Simulation summary

Be2PdO4 (space group Cmmm)
functional: r²SCAN
mean atomic volume: 8.5 Å^3/atom

Sc-Cd-Ni compound ScCdNi4 (space group F-43m), +1% uniaxial deformation along [001]
functional: MACE-MPA-0 (machine-learned potential)
mean atomic volume: 13.7 Å^3/atom

ordered HgSe0.25Te0.75 (space group P3m1)
functional: WC
mean atomic volume: 33.5 Å^3/atom

ordered Hf0.5Ti0.5Nb4 (space group Cmmm)
functional: r²SCAN
mean atomic volume: 18.3 Å^3/atom

ordered Cs0.5Na0.5SnSb (space group P-3m1)
functional: PBEsol
mean atomic volume: 34.2 Å^3/atom

scandium indium aluminum nitride (Sc3In2Al2N7) (space group R-3m)
functional: r²SCAN
mean atomic volume: 10.8 Å^3/atom

ZnTe (space group P6422), +2.25% uniaxial strain along [0001]
functional: WC
mean atomic volume: 25.2 Å^3/atom
experimental value: unstrained ZnTe (F-43m): volume 28.22 Å³/atom (diffraction)

Ir-Al compound IrAl2 (space group Immm)
functional: r2SCAN-L
mean atomic volume: 14.1 Å^3/atom

ordered AlP0.625Sb0.375 (space group Pm)
functional: PBEsol
mean atomic volume: 23.3 Å^3/atom

orthorhombic nickel germanide, +1% uniaxial deformation along [001]
functional: PBEsol
mean atomic volume: 13.2 Å^3/atom
experimental value: unstrained NiGe (Pnma): volume 13.40 Å³/atom (diffraction)

InGaAs2 (space group Pmc21)
functional: PBEsol
mean atomic volume: 25.3 Å^3/atom

magnesium hafnium phosphide (MgHfP2) (space group R-3m)
functional: r²SCAN
mean atomic volume: 18.7 Å^3/atom

Ba2SrCa7Zn2 (space group I4mm)
functional: BEEF-vdW
mean atomic volume: 41.1 Å^3/atom

ordered Mg0.25Hg0.75Se (space group Pm-3m)
functional: HSE06
mean atomic volume: 22.9 Å^3/atom

cesium sodium titanium telluride (Cs2Na2TiTe4) (space group C222)
functional: LDA
mean atomic volume: 38.1 Å^3/atom

delta-Pd2Al3, pressure: 3 GPa
functional: r²SCAN
mean atomic volume: 15.6 Å^3/atom

Cs2SN2 (space group R-3m)
functional: r²SCAN
mean atomic volume: 29.1 Å^3/atom

ordered Sc0.5Ga0.25Al0.25N (space group P4/mmm)
functional: PBEsol
mean atomic volume: 10.2 Å^3/atom

BaTeSe2 (space group P4mm), +1% biaxial strain in the (001) plane
functional: PBEsol
mean atomic volume: 30.8 Å^3/atom

HfNbO4 (space group I-4m2)
functional: MACE-MPA-0 (machine-learned potential)
mean atomic volume: 13.8 Å^3/atom

Al5P2As2Bi (space group R3m), (0001) plane strained biaxially by -1.5%
functional: HSE06
mean atomic volume: 23.0 Å^3/atom

Ag2HgGeSe3Te (space group Cm)
functional: HSE06
mean atomic volume: 28.0 Å^3/atom

ordered Cs0.5Rb0.5BiS2 (space group C2)
functional: PET-OMat-S (machine-learned potential)
mean atomic volume: 37.7 Å^3/atom

Al3PSb2 (space group Imm2), +3% biaxial strain in the (001) plane
functional: PET-OMat-S (machine-learned potential)
mean atomic volume: 27.4 Å^3/atom

BiGaO2S (space group P4mm)
functional: SevenNet-l3i5+D3(BJ) (machine-learned potential)
mean atomic volume: 16.0 Å^3/atom

MgCu2-type ScNi2
functional: AM05
mean atomic volume: 13.1 Å^3/atom
experimental value: volume 13.72 Å³/atom (diffraction)

3R-molybdenum diselenide (space group R3m), +1% uniaxial deformation along [1-100]
functional: r2SCAN+D3(BJ)
mean atomic volume: 20.6 Å^3/atom

Pt-Au compound Pt5Au (space group P4/mmm), pressure: 5 GPa
functional: LDA
mean atomic volume: 14.9 Å^3/atom

Li2AlBSe4 (space group I-4)
functional: rVV10+U
mean atomic volume: 21.0 Å^3/atom

Al2PAs (space group P-4m2)
functional: PET-MAD-S 1.6 (machine-learned potential)
mean atomic volume: 21.7 Å^3/atom

scandium gallium carbide (Sc3GaC) (space group P6_3/mmc)
functional: r²SCAN
mean atomic volume: 18.1 Å^3/atom

In4AlP5 (space group I-4)
functional: PBEsol
mean atomic volume: 24.3 Å^3/atom